Simulation summary

We ran DFT-PBEsol on B2 AuY [Pm-3m, No. 221] and found that its volume is 22 Å³ per atom. Measurements on AuY (Pm-3m) find a volume of 22.54 Å³/atom (diffraction).

We ran DFT-PBE on ZnSe and found that its volume is 23 Å³ per atom. Measurements on ZnSe (F-43m) find a volume of 22.55 Å³/atom (diffraction).

We ran DFT-PBEsol on MgZnSn [F-43m, No. 216] and found that its volume is 21 Å³ per atom.

When LaSF [P4/nmm] (-1.5% biaxial strain in the (001) plane) is calculated with DFT (LDA), the volume is 18 Å³ per atom. Experimentally, unstrained LaSF (P4/nmm) has a volume of 19.09 Å³/atom (diffraction).